DFT results

DFT (LDA) run on PbPtO4 [P2/m] finished: computed band gap = 0.0 eV
hybrid DFT (HSE06) run on CuZrP2 [P4/nmm] finished: computed band gap = 0.0 eV
PBEsol+D3(BJ) run on CH6BF4N3 [R3m] finished: computed band gap = 5.7 eV; vs experimental value: optical gap 6.42 eV (UV transmission cut-off edge)
M06-SX run on SrNb2S6 [P-31m] finished: computed band gap = 2.1 eV
DFT (PBEsol) run on Mn3Al2B2 [Cmmm], spins alternating (100) planes finished: computed band gap = 0.0 eV
DFT (r2SCAN) run on hafnium silicon selenide (HfSiSe) [P4/nmm], +2% biaxial strain in the (100) plane, other dimensions held finished: computed band gap = 0.0 eV
PBEsol+DMFT run on CoPd5 [P-6m2], +1.6% biaxial strain in the (0001) plane finished: computed band gap = 0.0 eV
hybrid DFT (HSE06) run on TiNb3Ga4 [Pmm2], +3% biaxial strain in the (001) plane finished: computed band gap = 0.0 eV
hybrid DFT (HSE06) run on Fr2AsOF5 [I4mm], at 6 GPa finished: computed band gap = 5.2 eV
rVV10 run on In3Ag2Co2Sb3 [P3m1], -3.6% uniaxial strain along [1-100] finished: computed band gap = 0.0 eV
HSEsol run on Ag4B4TeSSe6 [P1] finished: computed band gap = 2.3 eV
DFT (r2SCAN) run on TlPtBiO6 [P312], +1.6% biaxial strain in the (10-10) plane, other dimensions held finished: computed band gap = 0.0 eV
r2SCAN+D3(BJ) run on POFCl2 [P21/c] finished: computed band gap = 5.9 eV
r2SCAN-L run on CuCr5Se8 [F-43m], -2.4% biaxial strain in the (001) plane finished: computed band gap = 0.0 eV
WC+SOC run on GaP [R-3m], +3% shear strain between [11-20] and [1-100] finished: computed band gap = 0.5 eV; vs experimental value: GaP (phase not stated): band gap 2.26 eV (indirect, p-type)
DFT (PBEsol) run on InGaPSb [R3m], +3% uniaxial strain along [11-20], other dimensions held finished: computed band gap = 0.0 eV